Simulation summary

[HISS] ordered In0.75Al0.25P in R3m: theoretical smallest direct gap = 2.373 eV; vs measured: In0.75Al0.25P (alloy, P63mc): band gap = 2.05 eV (nanostructure, 300 K, cathodoluminescence)
[MN15-L] Li4HF3 in Pm-3m: theoretical smallest direct gap = 8.297 eV
[PBE0-1/3] MgCdSi2As4 in I-4, +1.2% uniaxial strain along [110]: theoretical smallest direct gap = 2.895 eV
[hybrid DFT (HSE06)] MgZn5Te6 in P3m1, +1.6% biaxial strain in (10-10), no Poisson relaxation: theoretical smallest direct gap = 2.061 eV
[DD-RSH-CAM] Sn2PtS3Se3 in Cm: theoretical smallest direct gap = 1.933 eV
[DFT (r2SCAN)] Mg2CdZnSe4 in P-42m: theoretical smallest direct gap = 2.223 eV
[HSEsol] ordered Cd0.5Hg0.5Se in I-42d: theoretical smallest direct gap = 0.511 eV
[HSEsol] TiSnGe2O8 in Imm2, in the unit cell of HfSnGe2O8: theoretical smallest direct gap = 2.999 eV
[optPBE-vdW] YLuCu2Te4 in P2/m: theoretical smallest direct gap = 0.700 eV
[revTPSS] ordered Ge0.75Si0.25 in R3m: theoretical smallest direct gap = 0.481 eV
[hybrid DFT (HSE06)] ordered Ge0.75Si0.25O2 in Immm: theoretical smallest direct gap = 4.466 eV
[hybrid DFT (HSE06)] In3AlP3As in Pmm2, in the unit cell of Ga3AlP3As: theoretical smallest direct gap = 1.992 eV
[hybrid DFT (HSE06)] B3 BeTe, under uniaxial strain of -1% in the [001] direction: theoretical smallest direct gap = 4.432 eV; vs measured: unstrained BeTe (F-43m): smallest direct gap = 4.2 eV
[TPSS] InB4NAs4 in R3m, (10-10) plane strained biaxially by -1.2%: theoretical smallest direct gap = 0.263 eV
[WC] BaAu2O4 in I41/a, +1.2% uniaxial strain along [001]: theoretical smallest direct gap = 1.507 eV
[M06-2X] CsH in R3m: theoretical smallest direct gap = 5.101 eV; vs measured: CsH (Fm-3m): band gap = 4.4 eV (at zero pressure)
[HSE12] Ba4Bi2O in I4mm: theoretical smallest direct gap = 1.328 eV
[evGW0@PBEsol] ordered Cd0.25Zn0.75O in P-4m2: theoretical smallest direct gap = 1.480 eV; vs measured: Cd0.25Zn0.75O (alloy, P63mc): band gap = 2.46 eV (film, near-band-edge luminescence)
[vdW-DF-cx] BeHg3S2Se2 in Fmm2, -2% biaxial strain in the (001) plane (remark: doubtful: the gap is so narrow that the bands may be crossed or inverted): theoretical smallest direct gap = 0.109 eV
[hybrid DFT (HSE06)] YIn2AlN4 in Pm: theoretical smallest direct gap = 2.014 eV
[hybrid DFT (HSE06)] Al3PSb2 in P3m1, at 1.5 GPa: theoretical smallest direct gap = 1.060 eV
[hybrid DFT (HSE06)] wurtzite ZnTe in P63mc, +3.38% shear strain between [1-100] and [11-20]: theoretical smallest direct gap = 2.102 eV, energy relative to the unstrained cell = 2.773 meV/atom, shear stress = 0.802 GPa; vs measured: ZnTe (P63mc): band gap = 2.3 eV (nanostructure, micro-photoluminescence of single nanowires at room temperature)
[HISS+SOC] Cd4Hg3S6Se in R3m, under an applied pressure of 1 GPa: theoretical smallest direct gap = 0.942 eV
[B3PW91] Cd3Zn3S4Te2 in P3m1: theoretical smallest direct gap = 1.679 eV